[HSE] trigonal Ga3Al2BP6 (P3m1): volume = 19.0 Å³ per atom
[HISS] LiCd2GaO4 (I-42m): volume = 13.4 Å³ per atom
[HSE06+D3] tetragonal oxygen (P42/mnm), at a pressure of 1.5 GPa (remark: doubtful: two programs disagree under rVV10): volume = 15.7 Å³ per atom
[r²SCAN] rhombohedral Ba2SrB2O6 (R-3m): volume = 15.0 Å³ per atom
[PET-OMAD-S (machine-learned potential)] tetragonal intermetallic Mo2CuAl5 (P4/mmm): volume = 14.4 Å³ per atom
[r²SCAN] trigonal AgTlGeF6 (P312), (0001) biaxial strain, ε = -4.5%: volume = 17.6 Å³ per atom
[GGA-PBEsol] CrB-type yttrium monosilicide, uniaxially strained by -3% along [010]: volume = 20.6 Å³ per atom
[PET-OMat-S (machine-learned potential)] monoclinic Ag2CdGeS3Se (Cm): volume = 24.5 Å³ per atom
[DFT-LDA] tetragonal intermetallic NbRuNiAl (I-4m2), at a pressure of 4 GPa: volume = 13.2 Å³ per atom
[MS-PBEl] trigonal Ga2AlN2As (P3m1) (remark: doubtful: the cell isn't fully relaxed): volume = 14.5 Å³ per atom
[r²SCAN] orthorhombic intermetallic Ti4Mo3Pt (Pmmm): volume = 15.6 Å³ per atom
[GGA-PBEsol] InGaAl3P5 (R3m): volume = 21.3 Å³ per atom
[SCAN+rVV10] W2Mo2S7Se (P3m1), -0.75% biaxial strain in the (0001) plane: volume = 18.1 Å³ per atom
[DFT-LDA] monoclinic intermetallic Ga3Al2Bi5 (C2): volume = 30.7 Å³ per atom
[GGA-PBEsol] cubic intermetallic Rb2Pt (Fm-3m): volume = 38.5 Å³ per atom
[MACE-MPA-0 (machine-learned potential)] AlWO4 (Cmmm) (remark: doubtful: it relaxed to a cell whose proportions differ from the given one's by over 8%): volume = 10.6 Å³ per atom [expt.: AlWO4 (C2/m): volume = 9.78 Å³/atom (diffraction)]
[PET-OMat-S (machine-learned potential)] tetragonal intermetallic LaZn3Ga (I4mm): volume = 19.9 Å³ per atom
[r²SCAN] Fe2PdAl3 (P-3m1): volume = 12.3 Å³ per atom
[HSE] tetragonal ZrTiCo2Cu2In2 (P-4m2), (110) biaxial strain, ε = +0.8%: volume = 15.0 Å³ per atom
[HSE] tetragonal intermetallic LaCuGa6 (P4/mmm): volume = 18.8 Å³ per atom
[HISS] trigonal NbTi2SiC4 (P3m1): volume = 12.4 Å³ per atom
[GGA-PBEsol] monoclinic CdInGaSe2Te2 (C2), uniaxially strained by +1.2% along [001]: volume = 30.3 Å³ per atom
[r2SCAN+rVV10] Ba2LiAuAs2 (P-6m2): volume = 26.9 Å³ per atom
[HSE] trigonal intermetallic Fe2Co (P-3m1), (0001) biaxial strain, ε = +3%: volume = 12.4 Å³ per atom